Crystal	Space group	System	measured	Method	Remark	Result
double half-Heusler Ti<sub>2</sub>FeNiSb<sub>2</sub>	-	-	-	HSEsol	-	formation enthalpy -0.58 eV/atom
NaBiSe2	I41/amd	-	-	hybrid DFT (HSE06)	-	calculated band gap 0.91 eV
ruthenium tetraphosphide (RuP<sub>4</sub>)	C2/c, #15	temperature: 600, bands: hse06, carriers: holes, doping: 19	-	AMSET without the carriers' screening of phonons (r²SCAN's bands fitted to HSE06's, with spin-orbit coupling)	-	S (AMSET, p = 10¹⁹ cm⁻³, T = 600 K) 482 μV K⁻¹; p-type PF_max (AMSET, 600 K) 51.7 μW/(cm K²); AMSET best-axis power factor S²σ at optimal hole doping at 600 K 61.1 μW/(cm K²); best-to-worst-axis S²σ ratio at 600 K from AMSET, at the hole concentration that maximises the best-axis S²σ 1.8; peak p-type ZT at 600 K with an assumed lattice thermal conductivity 1.62
Zr<sub>2</sub>OsPtSb<sub>2</sub>	I-42d, #122	-	-	DFT (r2SCAN)	-	density ρ 10.48 g/cc; energy above the convex hull of competing phases -142 meV atom⁻¹; E<sub>coh</sub> per atom 5.98 eV/atom
Fe<sub>3</sub>Co<sub>2</sub>Ir<sub>3</sub>	P4mm, #99	-	-	DFT (r2SCAN)	-	mean atomic volume 13.0 Å3/atom
Hf<sub>2</sub>BN	R-3m, #166	-	-	DFT (r2SCAN)	-	shear elastic modulus 136 GPa; tensile modulus 339 GPa
paramontroseite VO2	Pnma	temperature: 300	VO2 (P21/c): thermal conductivity 3.5 W/(m K) (polycrystal, 99% dense, 295 K, laser flash)	r²SCAN+U	without scattering by spins	maximum directional κ<sub>L</sub> at 300 K from the r2SCAN+U phonon Boltzmann transport equation 17.48 W/m-K; average κ<sub>L</sub> at 300 K without isotope scattering (r2SCAN+U, phonon BTE) 12.15 W/m-K; κ<sub>ph</sub>,a (300 K, r2SCAN+U BTE) 7.86 W/m-K; r2SCAN+U phonon thermal conductivity in the b direction at 300 K from the Boltzmann transport equation 11.08 W/m-K; r²SCAN+U Boltzmann transport lattice thermal conductivity κ<sub>lat</sub> along [001] at 300 K 17.48 W/m-K
LiNi2O4	Fd-3m	-	-	DFT (r2SCAN)	-	smallest unscreened plasma frequency for any polarisation direction 1.97 eV; plasma frequency maximized over polarization directions 1.97 eV; plasma frequency for light polarized along a 1.97 eV; plasma frequency ω<sub>p</sub> along b 1.97 eV; c-axis plasma energy ħω_p 1.97 eV; rms Fermi velocity 1.68 10⁵ m/s
ScNiH<sub>6</sub>	R-3m, #166	-	-	DFT (r2SCAN)	-	bulk modulus B<sub>0</sub> 87 GPa
Cs<sub>4</sub>GaAlBi<sub>4</sub> (110) surface	P2<sub>1</sub>/m, #11	-	-	DFT (r2SCAN)	-	IP 3.18 eV
GeSe	Pnma	no spin	GeSe (orthorhombic, Pnma): density 5.52 g/cm³	optB86b-vdW	-	density ρ 5.23 g/cc
Bi<sub>4</sub>Te	Cm, #8	-	-	r²SCAN+rVV10	-	net magnetization 0.00 μB per atom